Computed values

orthorhombic Ti2MoN3 (No. 71) (external pressure of 12 GPa) was studied in r2SCAN meta-GGA, where its mean atomic volume equals 9.4 Å³ per atom. Within WC, rhombohedral KLiNb2O6 (No. 146) (remark: without LO-TO splitting) is found to have a highest phonon wavenumber at q = 0 (without LO–TO splitting) of 905 cm⁻¹. Within DFT (PBEsol), monoclinic W3Mo (No. 10) (applied [001]–[010] shear of +3%) (remark: doubtful: the differences between the cells may be largely numerical noise or rounding) is found to have a near-Fermi-level density of states (DOS, window half-width ≈ 0.2 eV) of 0.475 states/eV per atom and an average electron speed at the Fermi level of 7.481 10⁵ m/s. trigonal TiO2 (titania) (No. 152) was studied in DFT (PBE), where its theoretical electronic band gap equals 3.37 eV. In the lab, TiO2 (anatase, I41/amd) shows a band gap of 3.3 eV. spinel ZnCr2S4 (Fd-3m) (-1.5% uniaxial strain along [001]) was studied in WC, where its magnetic moment equals 0.86 μB/atom. Measurements on unstrained ZnCr2S4 (Fd-3m) find a saturation moment per atom of 0.8571 μB (single crystal, in a saturating field, 1.5 K, pulsed-field magnetisation). orthorhombic TiSi (titanium monosilicide) (No. 65) (biaxial ε∥ = +1%, (100) plane) was studied in vdW-DF2, where its near-Fermi-level density of states (DOS, window half-width ≈ 0.2 eV) equals 0.650 states/eV per atom, its strain energy equals 1.649 meV/atom and its average in-plane stress (σxx + σyy)/2 (tensile > 0) equals 1.519 GPa. rhombohedral LiSbTi2S6 (No. 146) was studied in SevenNet-l3i5 (machine-learned potential), where its C44 equals 13.84 GPa, its Poisson's ratio (Voigt–Reuss–Hill average) equals 0.337, its polycrystalline longitudinal sound velocity equals 4.627 km/s, its aggregate shear-wave velocity VS equals 2.295 km/s and its Debye temperature from elastic wave velocities equals 282.3 K. anatase iridium dioxide (No. 141) was studied in DFT (PBEsol), where its heat of formation equals -0.58 eV/atom. When IrO2 (P42/mnm) is measured, the formation enthalpy is -242.7 kJ/mol (298.15 K). cubic ZrO2 (Fm-3m) was studied in DFT-LDA, where its mean atomic volume equals 10.6 Å³ per atom. Experimentally, ZrO2 (Fm-3m) has a volume of 10.99 Å³/atom (diffraction). Within DFT (PBE), rutile ZnF2 (P42/mnm) (-3% uniaxial strain along [001]) is found to have an average strain perpendicular to the loading direction of 1.269 %. tetragonal TiNbO4 (No. 119) (-0.8% strain applied along the [110] axis) was studied in r2SCAN meta-GGA, where its a equals 3.899 Å, its unit-cell edge length c equals 9.782 Å, its volumetric mass density equals 4.574 g/cc, its average nearest-neighbor distance equals 1.995 Å, its shortest Ti–X distance (X in the first shell) equals 1.997 Å and its distance from Ti to its farthest first-shell neighbor equals 2.033 Å. CdVO3 (P4mm) (on the lattice of PbVO3) was studied in DFT (PBEsol), where its average nearest-neighbor distance equals 1.904 Å and its mean distance d_avg of the 4 nearest atoms from the Cd site equals 2.305 Å. orthorhombic CoNiSi2 (No. 26) (external pressure of 12 GPa) was studied in MACE-MPA-0 (machine-learned potential), where its mean atomic volume equals 11.2 Å³ per atom. cubic RuAl (ruthenium aluminide) (No. 198) (using the RuSi cell parameters) was studied in rev-vdW-DF2, where its near-Fermi-level density of states (DOS, window half-width ≈ 0.2 eV) equals 0.675 states/eV per atom. Within DFT (PBE), a freestanding sheet of CuCl2 (cupric chloride) (biaxially strained in plane by +0.5%) is found to have an E_vac − E_CBM of 6.38 eV. rhombohedral GeBiSbTe4 (No. 160) (under uniaxial strain of +1.6% in the [1-100] direction, other dimensions fixed) was studied in DFT-LDA, where its strain energy equals 1.812 meV/atom and its applied uniaxial stress (σ > 0 for tension) equals 1.233 GPa.